{"formula": "CuAgHgSiTe4", "sg": "I-4, tetragonal", "xc": "r²SCAN", "density [g/cm^3]": 6.362, "mean NN distance [Å]": 2.621, "lattice parameter a [Å]": 6.277, "unit-cell parameter c [Å]": 12.06, "average distance from Cu to its 4 nearest neighbors [Å]": 2.565, "average distance from Ag to its 4 nearest neighbors [Å]": 2.761}
{"formula": "BaMnO2 (barium manganese oxide)", "sg": "Cmcm, orthorhombic", "xc": "r²SCAN", "density [g/cm^3]": 5.514, "mean NN distance [Å]": 2.112, "lattice parameter a [Å]": 3.979, "b-axis length [Å]": 16.90, "unit-cell parameter c [Å]": 4.017, "average Mn-site bond length (4 nearest neighbors) [Å]": 1.967}
{"formula": "K2GeAs2", "sg": "Ibam", "lab value": "a = 7.028, b = 13.292, c = 6.548 Å (diffraction, on the paper's own axes)", "xc": "HSE", "density [g/cm^3]": 3.200, "mean NN distance [Å]": 2.843, "lattice parameter a [Å]": 7.064, "b-axis length [Å]": 13.40, "unit-cell parameter c [Å]": 6.594, "average distance from K to its 10 nearest neighbors [Å]": 3.611}
{"formula": "NbMo5", "sg": "Cmmm", "xc": "r²SCAN", "density [g/cm^3]": 9.915, "mean NN distance [Å]": 2.724, "lattice parameter a [Å]": 3.174, "b-axis length [Å]": 13.47, "unit-cell parameter c [Å]": 4.487, "average Nb-site bond length (8 nearest neighbors) [Å]": 2.765}
{"formula": "SrMgNBr", "sg": "R-3m, rhombohedral", "xc": "r²SCAN", "density [g/cm^3]": 4.370, "mean NN distance [Å]": 2.552, "lattice parameter a [Å]": 3.639, "unit-cell parameter c [Å]": 40.93, "average Mg-site bond length (3 nearest neighbors) [Å]": 2.310}
{"formula": "Ca3Te2Se", "sg": "Immm, orthorhombic", "xc": "r²SCAN", "density [g/cm^3]": 4.146, "mean NN distance [Å]": 3.069, "lattice parameter a [Å]": 4.393, "b-axis length [Å]": 6.256, "unit-cell parameter c [Å]": 13.25, "average Ca-site bond length (6 nearest neighbors) [Å]": 3.121}
{"formula": "HfNbP (hafnium niobium phosphide)", "sg": "P-62m, hexagonal", "xc": "r²SCAN", "density [g/cm^3]": 10.02, "mean NN distance [Å]": 2.626, "lattice parameter a [Å]": 7.029, "unit-cell parameter c [Å]": 3.512, "average Nb-site bond length (12 nearest neighbors) [Å]": 2.889}
{"formula": "HfFeIrZn", "sg": "F-43m", "xc": "r²SCAN", "density [g/cm^3]": 13.54, "mean NN distance [Å]": 2.696, "lattice parameter a [Å]": 6.225, "average Hf-site bond length (8 nearest neighbors) [Å]": 2.696}
{"formula": "La2ZnHgHf2As6", "sg": "Pm", "xc": "r²SCAN", "density [g/cm^3]": 7.971, "mean NN distance [Å]": 2.678, "lattice parameter a [Å]": 8.012, "b-axis length [Å]": 4.005, "unit-cell parameter c [Å]": 9.073, "conventional unit-cell parameter β [°]": 105.0}
{"formula": "intermetallic TiRuZnSn", "sg": "I-4m2, tetragonal", "xc": "GGA-PBEsol", "density [g/cm^3]": 8.873, "mean NN distance [Å]": 2.744, "lattice parameter a [Å]": 4.201, "unit-cell parameter c [Å]": 7.063, "average Zn-site bond length (12 nearest neighbors) [Å]": 2.820}
{"formula": "RbZnSb (rubidium zinc antimonide)", "sg": "P63/mmc, hexagonal", "lab value": "a = 4.547 Å (single crystal, 100 K, single-crystal X-ray diffraction)", "xc": "r²SCAN", "density [g/cm^3]": 4.483, "mean NN distance [Å]": 3.034, "lattice parameter a [Å]": 4.548, "unit-cell parameter c [Å]": 11.28, "average Rb-site bond length (12 nearest neighbors) [Å]": 3.852}
{"formula": "MgAuZn2", "sg": "I4/mmm", "xc": "r²SCAN", "density [g/cm^3]": 9.329, "mean NN distance [Å]": 2.792, "lattice parameter a [Å]": 4.021, "unit-cell parameter c [Å]": 7.751, "average Au-site bond length (12 nearest neighbors) [Å]": 2.809}
{"formula": "Ta3Nb3Mo2WMn3", "sg": "Imm2, orthorhombic", "xc": "r²SCAN", "density [g/cm^3]": 12.16, "mean NN distance [Å]": 2.717, "lattice parameter a [Å]": 4.446, "b-axis length [Å]": 13.33, "unit-cell parameter c [Å]": 6.281, "average distance from Mo to its 8 nearest neighbors [Å]": 2.718}
{"formula": "Sr2SnO3Se", "sg": "Ama2, orthorhombic", "xc": "HSE", "density [g/cm^3]": 4.823, "mean NN distance [Å]": 2.185, "lattice parameter a [Å]": 8.273, "b-axis length [Å]": 10.82, "unit-cell parameter c [Å]": 6.475, "mean first-shell distance at the O site [Å]": 1.962}
{"formula": "MnNbAl", "sg": "P63/mmc", "xc": "r²SCAN", "density [g/cm^3]": 6.171, "mean NN distance [Å]": 2.627, "lattice parameter a [Å]": 4.472, "unit-cell parameter c [Å]": 5.433, "average Mn-site bond length (11 nearest neighbors) [Å]": 2.789}
{"formula": "InGa5ScN7 (indium gallium scandium nitride)", "sg": "R3m, rhombohedral", "xc": "r²SCAN", "density [g/cm^3]": 5.811, "mean NN distance [Å]": 1.970, "lattice parameter a [Å]": 3.265, "unit-cell parameter c [Å]": 56.29, "average N-site bond length (4 nearest neighbors) [Å]": 2.005}
{"formula": "PbSb2Te4", "sg": "R-3m", "lab value": "a = 4.35, c = 41.712 Å (X-ray diffraction)", "xc": "r²SCAN+rVV10", "density [g/cm^3]": 6.860, "mean NN distance [Å]": 3.085, "lattice parameter a [Å]": 4.361, "unit-cell parameter c [Å]": 42.39, "average Sb-site bond length (6 nearest neighbors) [Å]": 3.095}
{"formula": "BaAgBiSeS2", "sg": "Pm, monoclinic", "xc": "HSE", "density [g/cm^3]": 6.022, "mean NN distance [Å]": 2.770, "lattice parameter a [Å]": 8.756, "b-axis length [Å]": 4.216, "unit-cell parameter c [Å]": 9.232, "conventional unit-cell parameter β [°]": 104.9}
{"formula": "BiTeF", "sg": "P63mc, hexagonal", "xc": "r²SCAN", "density [g/cm^3]": 7.054, "mean NN distance [Å]": 2.699, "lattice parameter a [Å]": 4.173, "unit-cell parameter c [Å]": 11.10, "average Te-site bond length (10 nearest neighbors) [Å]": 3.482}
{"formula": "BaZnCu", "sg": "P-6m2", "xc": "r²SCAN", "density [g/cm^3]": 5.592, "mean NN distance [Å]": 2.866, "lattice parameter a [Å]": 4.459, "unit-cell parameter c [Å]": 4.591, "average Zn-site bond length (3 nearest neighbors) [Å]": 2.574}
{"formula": "LuGaCO", "sg": "R-3m", "xc": "HSE", "density [g/cm^3]": 8.645, "mean NN distance [Å]": 2.079, "lattice parameter a [Å]": 3.410, "unit-cell parameter c [Å]": 31.21, "average Lu-site bond length (6 nearest neighbors) [Å]": 2.358}
{"formula": "WCl3 (tungsten chloride)", "sg": "R-3c, rhombohedral", "xc": "r²SCAN", "remark": "doubtful: a missing or small moment may come from starting with too little spin, or none", "density [g/cm^3]": 5.712, "mean NN distance [Å]": 2.391, "lattice parameter a [Å]": 6.018, "unit-cell parameter c [Å]": 16.14, "average W-site bond length (6 nearest neighbors) [Å]": 2.391}
{"formula": "Zr2ZnGe", "sg": "P4/mmm", "xc": "r²SCAN", "density [g/cm^3]": 7.177, "mean NN distance [Å]": 2.927, "lattice parameter a [Å]": 3.058, "unit-cell parameter c [Å]": 7.931, "average Ge-site bond length (12 nearest neighbors) [Å]": 2.966}
{"formula": "intermetallic ScPdCu2Ni2", "sg": "Imm2, orthorhombic", "xc": "r²SCAN", "density [g/cm^3]": 8.450, "mean NN distance [Å]": 2.522, "lattice parameter a [Å]": 4.785, "b-axis length [Å]": 4.799, "unit-cell parameter c [Å]": 6.775, "average distance from Ni to its 6 nearest neighbors [Å]": 2.397}
{"formula": "Li4Mg2ZnCdAs4", "sg": "I-42m", "xc": "HSE", "density [g/cm^3]": 3.981, "mean NN distance [Å]": 2.625, "lattice parameter a [Å]": 6.138, "unit-cell parameter c [Å]": 12.27, "average distance from Zn to its 4 nearest neighbors [Å]": 2.584, "average distance from Cd to its 4 nearest neighbors [Å]": 2.727}
{"formula": "ZrVW2N2 (zirconium vanadium tungsten nitride)", "sg": "Amm2, orthorhombic", "xc": "r²SCAN", "density [g/cm^3]": 11.69, "mean NN distance [Å]": 2.020, "lattice parameter a [Å]": 2.991, "b-axis length [Å]": 7.087, "unit-cell parameter c [Å]": 7.209, "average V-site bond length (3 nearest neighbors) [Å]": 1.974}
{"formula": "Sr3Tl2As4 (strontium thallium arsenide)", "sg": "C2/m, monoclinic", "xc": "GGA-PBEsol", "density [g/cm^3]": 6.391, "mean NN distance [Å]": 2.836, "lattice parameter a [Å]": 13.97, "b-axis length [Å]": 4.338, "unit-cell parameter c [Å]": 10.00, "conventional unit-cell parameter β [°]": 123.6}
{"formula": "Ca3In2Ge (calcium indium germanide)", "sg": "Cmmm, orthorhombic", "xc": "r²SCAN", "density [g/cm^3]": 4.376, "mean NN distance [Å]": 3.139, "lattice parameter a [Å]": 5.273, "b-axis length [Å]": 17.09, "unit-cell parameter c [Å]": 3.557, "average Ge-site bond length (14 nearest neighbors) [Å]": 3.487}
{"formula": "LaYGaSi", "sg": "F-43m", "xc": "r²SCAN", "density [g/cm^3]": 5.573, "mean NN distance [Å]": 3.159, "lattice parameter a [Å]": 7.294, "average Si-site bond length (8 nearest neighbors) [Å]": 3.159}
{"formula": "intermetallic ScNi4In", "sg": "F-43m, cubic", "lab value": "a = 6.872 Å (MgCu4Sn type)", "xc": "r²SCAN", "density [g/cm^3]": 8.208, "mean NN distance [Å]": 2.550, "lattice parameter a [Å]": 6.835, "average In-site bond length (16 nearest neighbors) [Å]": 2.864}
{"formula": "intermetallic Ti2W2Ru", "sg": "I4/mmm, tetragonal", "xc": "r²SCAN", "density [g/cm^3]": 12.26, "mean NN distance [Å]": 2.670, "lattice parameter a [Å]": 3.118, "unit-cell parameter c [Å]": 15.73, "average W-site bond length (14 nearest neighbors) [Å]": 2.898}
{"formula": "intermetallic Sc3Ir2Ga", "sg": "P4/mmm, tetragonal", "xc": "r²SCAN", "density [g/cm^3]": 9.465, "mean NN distance [Å]": 2.796, "lattice parameter a [Å]": 3.228, "unit-cell parameter c [Å]": 9.915, "average Ga-site bond length (14 nearest neighbors) [Å]": 3.038}